DFT-PBE run on Mo₂ZrSe₆, nanosheet, at the lattice parameters of Hf₂ZrSe₆ finished: DOS at the Fermi level = 0.359 states/eV per atom
AM05 run on Sn₄CuAu₃ (space group P-3m1) finished: DOS at the Fermi level = 0.333 states/eV per atom
DFT-PBEsol run on γ-TiCu (space group P4/nmm), ε_biax = -0.5% in the (100) plane finished: DOS at the Fermi level = 0.612 states/eV per atom, mean Fermi speed = 3.896 10⁵ m/s, E_strain = 0.498 meV atom⁻¹, average in-plane stress (tensile positive) = -0.863 GPa
DFT-r2SCAN run on PtRu₂GaAl₂ (space group Cmmm), under 10 GPa pressure finished: DOS at the Fermi level = 0.193 states/eV per atom
DFT-PBEsol run on Sr₂Mn₂ZnBi₃ (space group I4mm) finished: DOS at the Fermi level = 0.628 states/eV per atom, electron spin polarization in an energy window around EF = -20.12 %, largest single-site spin moment (m_max) = 3.473 μB
rVV10 run on Mn₂AsBr (space group P3m1), under 4 GPa pressure finished: DOS at the Fermi level = 0.656 states/eV per atom, mean Fermi speed = 1.830 10⁵ m/s, largest single-site spin moment (m_max) = 3.059 μB
DFT-PBEsol run on ZrTiSi4 (space group Amm2), -1% uniaxial strain along [010] finished: DOS at the Fermi level = 0.193 states/eV per atom, E_strain = 1.019 meV atom⁻¹, applied uniaxial stress (σ > 0 for tension) = -2.138 GPa
DFT-PBE run on MgCrO₂ (space group R-3m) (remark: not the ground state) finished: DOS at the Fermi level = 0.647 states/eV per atom, mean Fermi speed = 2.616 10⁵ m/s, electron spin polarization in an energy window around EF = 23.18 %, largest single-site spin moment (m_max) = 2.447 μB
DFT-PBE run on tetragonal BaNi₂As₂, ε_[001] = -1%, uniaxial finished: DOS at the Fermi level = 0.755 states/eV per atom, E_strain = 0.224 meV atom⁻¹, applied uniaxial stress (σ > 0 for tension) = -0.376 GPa
optB88-vdW run on Hf₃Zr₂N₅ (space group C2/m), ε_[001] = -1.6%, uniaxial finished: DOS at the Fermi level = 0.297 states/eV per atom
RPBE run on WMoO₄ (space group Cmmm), ε_[010] = +1.5%, uniaxial finished: DOS at the Fermi level = 0.295 states/eV per atom
DFT (LDA) run on HfZrN (space group Cmmm), under 8 GPa pressure finished: DOS at the Fermi level = 0.483 states/eV per atom
RPBE run on Ni₂GeSi (space group Pmc2₁), ε_[100] = -1.2%, uniaxial finished: DOS at the Fermi level = 0.297 states/eV per atom
optB86b-vdW run on PtPdIr₂Si₄ (space group Pm), at the lattice parameters of PtPdNi₂Si₄ finished: DOS at the Fermi level = 0.149 states/eV per atom
DFT (LDA) run on Mn₂PBr (space group P3m1), at the lattice parameters of Mn₂PI finished: DOS at the Fermi level = 0.448 states/eV per atom, mean Fermi speed = 1.829 10⁵ m/s, electron spin polarization in an energy window around EF = -23.44 %, largest single-site spin moment (m_max) = 3.638 μB
DFT-PBEsol run on face-centered cubic metallic rhodium finished: DOS at the Fermi level = 1.249 states/eV per atom, mean Fermi speed = 6.274 10⁵ m/s, polycrystalline shear modulus in the Voigt-Reuss-Hill approximation = 164.0 GPa, VRH Young's modulus = 413.1 GPa, C11 = 447.5 GPa, C12 = 205.4 GPa; vs lab value: shear modulus 150 GPa (fcc), Young's modulus 379 GPa (293 K, low reliability), C11 412.6 GPa (single crystal, 300 K), C12 193.5 GPa (single crystal, 300 K)